intermetallic Mn₂AuIn (P4/mmm) (biaxially strained by -2% in the (110) plane) was studied in MACE-MPA-0 (machine-learned potential), where its volume equals 17 Å^3/atom. L10 ZnPt was studied in PET-OMAD-S (machine-learned potential), where its volume equals 14 Å^3/atom. Measurements on it find a volume of 14.40 Å³/atom (diffraction). Within PBEsol0, NaI (Fm-3m) is found to have a calculated smallest direct gap of 5.254 eV. As measured, it has a band gap of 5.9 eV (rock salt, mostly low-temperature values). Within PET-OMat-S (machine-learned potential), the sodium zinc vanadium oxide NaZnVO₄ (Cmcm) is found to have a bulk modulus K of 73 GPa.